{"formula": "(001) rutile IrO2 surface", "case": "t_film = 4.7 Å", "xc": "PBE", "remark": "doubtful: it includes the strain energy of another functional's geometry", "surface energy [J/m²]": 2.57}
{"formula": "BaSr2Ti3O9", "sg": "P-3m1, #164", "xc": "SevenNet-0 (machine-learned potential)", "volume [Å³ per atom]": 12.6}
{"formula": "(010) MgCd3S4 surface", "sg": "P21/m, #11", "case": "t_film = 7.6 Å", "xc": "PBEsol+D3", "remark": "doubtful: it includes the strain energy of another functional's geometry", "surface energy [J/m²]": 1.06}
{"formula": "Ga4SbP3", "sg": "P-43m, #215", "xc": "PBE", "remark": "doubtful: it includes the strain energy of another functional's geometry", "energy of mixing from GaSb and GaP in the F-43m structure [meV/atom]": 54.21}
{"formula": "Mo2S2SeTe", "sg": "Pm, #6", "case": "2D sheet, N = 2 layers", "xc": "HSE06@PBE", "remark": "doubtful", "electron affinity [eV]": 3.19}
{"formula": "(11-20) InGaAlAs3 surface", "sg": "P3m1, #156", "case": "t_film = 8.2 Å", "xc": "PBE", "ionization potential [eV]": 4.98}
{"formula": "(11-20) Sc2InAlN4 surface", "sg": "R-3m, #166", "case": "t_film = 6.3 Å", "xc": "PBE0", "ionization potential [eV]": 5.06}
{"formula": "InGaAlP3", "sg": "P3m1, #156", "xc": "MACE-MPA-0 (machine-learned potential)", "energy of formation [eV per atom]": -0.40}
{"formula": "Zr2Se3S", "sg": "Cm, #8", "case": "2D sheet, number of layers: 1", "xc": "LDA", "energy of formation [eV per atom]": -1.43}
{"formula": "calcite CaCO3", "sg": "R-3c, #167", "case": "fluorine substituting for oxygen, site fraction 1/24", "xc": "r2SCAN", "lattice constant a [Å]": 4.998, "lattice constant c [Å]": 17.03, "mean distance from the doped site to its nearest neighbour [Å]": 1.528, "change in volume per atom [%]": 0.323}
{"formula": "B19 WIr", "xc": "PET-OMAD-S (machine-learned potential)", "volume [Å³ per atom]": 14.7, "observed": "volume 14.78 Å³/atom (diffraction)"}
{"formula": "Cu2NiSn", "sg": "P21/m", "xc": "SevenNet-0 (machine-learned potential)", "lowest optical phonon at the zone centre (negative if imaginary) [cm⁻¹]": 67.64}
{"formula": "In2AlAs2Sb", "sg": "P3m1", "case": "(11-20) surface, 8.6 Å film", "xc": "PBEsol", "calculated smallest direct gap [eV]": 1.067}
{"formula": "(100) ZrO2 surface", "sg": "Pca21, #29", "case": "t_film = 5.2 Å", "xc": "HSE06@PBE", "calculated band gap [eV]": 5.67, "observed": "bulk ZrO2 (P21/c): band gap 5.5 eV"}
{"formula": "(11-20) In2NP surface", "sg": "P3m1, #156", "case": "t_film = 3.8 Å", "xc": "PBEsol", "ionization potential [eV]": 5.39}
{"formula": "LaZn3Si2", "sg": "P6/mmm", "case": "neutral Si vacancy, 36-atom cell", "xc": "PBEsol", "mean outward shift of the defect site's first shell of neighbours [Å]": -0.054, "largest shift of a host atom [Å]": 0.142}